| compound | space group | case | theory | remark | result | experiment |
|---|---|---|---|---|---|---|
| KScHf2O6 | Amm2 | - | r²SCAN | - | reciprocal of the direction-averaged inverse hole effective mass 1.754 m_e | - |
| AlGaB2N4 | Amm2 | - | LDA | - | reciprocal of the direction-averaged inverse hole effective mass 0.627 m_e | - |
| Sn3GeSi2N8 | Imm2 | +3.38% shear strain between [001] and [010] | GGA-PBEsol | - | reciprocal of the direction-averaged inverse hole effective mass 0.832 m_e; E_strained − E_unstrained 6.845 meV/atom; shear stress 5.885 GPa | - |
| CaMg2Bi2 | P-3m1 | -1.5% uniaxial strain along [0001] | LDA | - | reciprocal of the direction-averaged inverse hole effective mass 0.110 m_e; E_strained − E_unstrained 1.211 meV/atom; uniaxial stress (+ tensile, − compressive) -0.850 GPa | unstrained CaMg2Bi2 (P-3m1): hole mass = 0.46 m_e (single crystal, density-of-states mass from room-temperature Seebeck and Hall data) |
| MgTiO3 | P4mm | - | LDA | doubtful | reciprocal of the direction-averaged inverse hole effective mass 1.523 m_e | - |
| YScAlN3 | Imm2 | +1.2% uniaxial strain along [001] | LDA | - | reciprocal of the direction-averaged inverse hole effective mass 0.391 m_e; E_strained − E_unstrained 1.863 meV/atom; uniaxial stress (+ tensile, − compressive) 4.498 GPa | - |
| CsCl-type RbCl | - | +1% biaxial strain in the (110) plane, other dimensions held | PBEsol+SOC | doubtful | reciprocal of the direction-averaged inverse hole effective mass 1.433 m_e | - |
| TaNbO5 | Pm | - | r²SCAN | doubtful | reciprocal of the direction-averaged inverse hole effective mass 2.204 m_e | - |
| CuBiNCl | R3m | - | WC | doubtful: the gap is so narrow that the bands may be inverted | reciprocal of the direction-averaged inverse hole effective mass 0.811 m_e | - |
| Hf2ZrGe2O10 | R3m | - | vdW-DF | - | reciprocal of the direction-averaged inverse hole effective mass 1.604 m_e | - |
| YBAlN3 | P21 | - | GGA-PBE | - | reciprocal of the direction-averaged inverse hole effective mass 1.070 m_e | - |
| Sn4S5Se3 | R3m | +1.6% biaxial strain in the (0001) plane | LDA | doubtful | reciprocal of the direction-averaged inverse hole effective mass 0.747 m_e | - |
| LiScF4 | R-3m | - | r²SCAN | doubtful | reciprocal of the direction-averaged inverse hole effective mass 2.592 m_e | - |
| Pb2SnZr3O9 | P-3m1 | - | r²SCAN | - | reciprocal of the direction-averaged inverse hole effective mass 0.531 m_e | - |
| Zn5S4Se | R3m | - | r²SCAN | - | reciprocal of the direction-averaged inverse hole effective mass 0.433 m_e | - |
| CsPbBr3 | Amm2 | +2.4% uniaxial strain along [010] | GGA-PBE | - | reciprocal of the direction-averaged inverse hole effective mass 0.221 m_e | unstrained CsPbBr3 (Pnma): hole mass = 0.24 m_e (single crystal, angle-resolved photoelectron spectroscopy) |
| ScAl3N4 | Cm | +2% biaxial strain in the (100) plane, other dimensions held | vdW-DF2 | - | reciprocal of the direction-averaged inverse hole effective mass 2.696 m_e | - |
| GeWO5 | I4mm | - | GGA-PBE | doubtful | reciprocal of the direction-averaged inverse hole effective mass 1.470 m_e | - |
| InGaZnO4 | R3m | -1% uniaxial strain along [11-20] | PBE+D3(BJ) | - | reciprocal of the direction-averaged inverse hole effective mass 1.091 m_e | - |
| CdHgBe2S4 | P3m1 | - | PBE+D3 | - | reciprocal of the direction-averaged inverse hole effective mass 0.571 m_e | - |
| TiO2 | P6222 | - | GGA-PBEsol | doubtful | reciprocal of the direction-averaged inverse hole effective mass 1.655 m_e | TiO2 (anatase, I41/amd): hole mass = 0.8 m_e (298 K) |
| Li2PBiO6 | R3 | - | r2SCAN+rVV10 | doubtful | reciprocal of the direction-averaged inverse hole effective mass 2.982 m_e | - |
| Mo2SeS3 | - | sheet, -1.2% uniaxial strain along a shortest lattice vector | GGA-PBE | - | reciprocal of the direction-averaged inverse hole effective mass 0.616 m_e; E_strained − E_unstrained 1.805 meV/atom; 2D uniaxial stress σ (positive in tension) -1.496 N/m | - |
| WMoS2Se2 | P3m1 | +1.5% biaxial strain in the (0001) plane | PBE+D3(BJ) | - | reciprocal of the direction-averaged inverse hole effective mass 0.723 m_e; E_strained − E_unstrained 6.162 meV/atom; direction-averaged in-plane stress σip (positive for tension) 3.664 GPa | - |
| Sr2ZrSnO6 | P4/mbm | - | GGA-PBE | doubtful | reciprocal of the direction-averaged inverse hole effective mass 2.354 m_e | - |
| Hg2ZnTe3 | C2 | - | GLLB-SC | doubtful | reciprocal of the direction-averaged inverse hole effective mass 0.555 m_e | - |
| Ti3SiO8 | C2/m | +1.6% biaxial strain in the (001) plane | GGA-PBE | - | reciprocal of the direction-averaged inverse hole effective mass 2.205 m_e; E_strained − E_unstrained 5.398 meV/atom; direction-averaged in-plane stress σip (positive for tension) 5.643 GPa | - |
| Pb6HgZnSe8 | P2/m | -2.4% biaxial strain in the (001) plane | GGA-PBE | - | reciprocal of the direction-averaged inverse hole effective mass 0.359 m_e; E_strained − E_unstrained 4.929 meV/atom; direction-averaged in-plane stress σip (positive for tension) -1.115 GPa | - |
| AlB3N4 | C2/m | - | r2SCAN+rVV10 | - | reciprocal of the direction-averaged inverse hole effective mass 1.309 m_e | - |
| CdSn3O4 | P4mm | - | rev-vdW-DF2 | - | reciprocal of the direction-averaged inverse hole effective mass 0.907 m_e | - |
| WAs2O7 | P21/c | +2.4% biaxial strain in the (010) plane | r²SCAN | doubtful | reciprocal of the direction-averaged inverse hole effective mass 3.024 m_e | - |
| GeSn2N4 | Pm | - | GGA-PBE | doubtful | reciprocal of the direction-averaged inverse hole effective mass 2.166 m_e | - |